DFT results

Pb5SnSe6 (space group P4/mmm) was studied in HISS, where its V/N equals 29 Å3/atom.

Within DFT (PBEsol), Ir2TiHf (space group P4/mmm) (superlattice with a 1 + 1 repeat) is found to have a density of states N(E) averaged over approximately EF ± 0.4 eV of 0.872 states/eV per atom.

Within DFT (r2SCAN), RuTaSi (space group P-6m2) is found to have a ρ_calc of 11.66 g/cm³, a ⟨dNN⟩ of 2.554 Å, an a-axis length of 4.191 Å, a cell parameter along the c axis of 2.902 Å and a Ta–neighbour distance averaged over the 14 closest atoms of 2.833 Å.

Fe2PtPdSi2 (space group P4mm) was studied in DFT (PBEsol), where its magnetic moment equals 0.6 μ_B/atom.

Within hybrid DFT (HSE06), Ta2Pd (space group I4/mcm) is found to have a density of states N(E) averaged over approximately EF ± 0.4 eV of 0.643 states/eV per atom.

Ir2Ti2SiGe (space group P-6m2) was studied in DFT-LDA, where its enthalpy of formation equals -0.8 eV atom⁻¹.

Within DFT (r2SCAN), TiNiPt2Al2 (space group Amm2) is found to have a V/N of 14 Å3/atom.

CdZnK2F6 (space group P4/mmm) (superlattice with a 1 + 1 repeat) was studied in SevenNet-0 (machine-learned potential), where its enthalpy of formation equals -2.5 eV atom⁻¹.

Within DFT (r2SCAN), SnHgBa2 (space group P4/mmm) is found to have a ρ_calc of 6.551 g/cm³, a ⟨dNN⟩ of 3.657 Å, an a-axis length of 5.981 Å, a cell parameter along the c axis of 4.209 Å and a Ba–neighbour distance averaged over the 8 closest atoms of 3.657 Å.

PbAlAg2La (space group I4mm) (superlattice with a 1 + 1 repeat) was studied in DFT (PBEsol), where its V/N equals 23 Å3/atom.

Within DFT (PBEsol), RuWCo2 (space group P2/m) (4 + 4 superlattice) is found to have a magnetic moment of 0.1 μ_B/atom.

CuNiLaNaAs2 (space group P-6m2) (superlattice with a 2 + 2 repeat) was studied in DFT (PBEsol), where its K0 equals 56 GPa.

Within LDA (VWN), GaCo3Sc2Zr2 (space group P4mm) (superlattice with a 2 + 2 repeat) is found to have a magnetic moment of 0.1 μ_B/atom.

SnCu2MgSe2S2 (space group P2) (superlattice with a 1 + 1 repeat) was studied in DFT (r2SCAN), where its optical transition energy (median) equals 3.287 eV.

Within optPBE-vdW, a freestanding sheet of InSb2Te4 (double layer, interlayer rotation 180°, Te–Te eclipsed across the interface) is found to have an interlayer binding energy Eb of the two sheets of 0.219 J/m2.

Within WC+SOC, BiIn8Sb (space group P-3m1) (superlattice with a 1 + 1 repeat) (remark: doubtful: differences from other cells or methods may come from unequal k-meshes, smearings or other settings) is found to have a density of states N(E) averaged over approximately EF ± 0.4 eV of 0.491 states/eV per atom.

Within DFT (PBEsol), MnP-type rhodium monogermanide is found to have a V/N of 15 Å3/atom. Experimentally, RhGe (Pnma) has a volume of 15.01 Å³/atom (diffraction).

MoCs2I3Br3 (space group P-3m1) (superlattice with a 2 + 2 repeat) was studied in PET-OMat-S (machine-learned potential), where its modulus of rigidity (Hill average) equals 2.04 GPa, its E_VRH equals 5.42 GPa, its elastic stiffness c11 equals 16.11 GPa, its elastic stiffness c12 equals 6.43 GPa, its elastic stiffness c13 equals 0.63 GPa and its elastic stiffness c33 equals 6.72 GPa.

Al4Au3SrBaAs (space group P-4m2) (superlattice with a 2 + 2 repeat) was studied in PET-OMat-S (machine-learned potential), where its enthalpy of formation equals -0.6 eV atom⁻¹.

Within rVV10, a freestanding sheet of silicon(IV) sulfide (bilayer, 0° twist, S atop S) is found to have an ionisation energy of 6.6 eV.

Hf2Ti2In2AlGa (space group Pmm2) (1 + 1 superlattice) was studied in DFT (PBEsol), where its V/N equals 18 Å3/atom.

Within HSE03, TiTaSi (space group P4/nbm) (superlattice with a 2 + 2 repeat) is found to have a theoretical energy band gap of 0.0 eV.

Within hybrid DFT (HSE06), Zn2Mg2SSe3 (space group Fmm2) (superlattice with a 3 + 3 repeat) is found to have a ρ_calc of 3.919 g/cm³, a ⟨dNN⟩ of 2.447 Å, an a-axis length of 8.107 Å, a lattice constant b of 8.118 Å, a cell parameter along the c axis of 34.64 Å and a Zn–neighbour distance averaged over the 4 closest atoms of 2.452 Å.

W6CrV (space group Pmmm) (superlattice with a 1 + 1 repeat) was studied in AM05, where its density of states N(E) averaged over approximately EF ± 0.4 eV equals 0.500 states/eV per atom.

Within hybrid DFT (HSE06), Ni5CuSb2 (space group R-3m) is found to have a theoretical energy band gap of 0.0 eV.

Within hybrid DFT (HSE06), In4AuRh (space group P4/mmm) is found to have a theoretical energy band gap of 0.0 eV.

SrAlBi2 (space group P4/mmm) was studied in DFT (r2SCAN), where its enthalpy of formation equals -0.3 eV atom⁻¹.

Within DFT (r2SCAN), Mo3Cr3Si2 (space group R32) (superlattice with a 1 + 1 repeat) is found to have a theoretical energy band gap of 0.0 eV.

Ni3Ir (space group Imm2) was studied in DFT (PBEsol), where its density of states N(E) averaged over approximately EF ± 0.4 eV equals 1.601 states/eV per atom, its spin polarization near the Fermi level equals -32.82 % and its maximum local spin moment equals 0.655 μ_B.

Hf2CoNi (space group Amm2) was studied in OFR2 (remark: doubtful: it includes the strain energy of another functional's geometry), where its enthalpy of formation equals -0.5 eV atom⁻¹.

Bi2Ag2Sr2Se3S3 (space group Pm) (superlattice with a 1 + 1 repeat) was studied in hybrid DFT (HSE06), where its V/N equals 26 Å3/atom.

CdCu2AuSc4 (space group R-3m) was studied in HSE12s, where its density of states N(E) averaged over approximately EF ± 0.4 eV equals 0.550 states/eV per atom.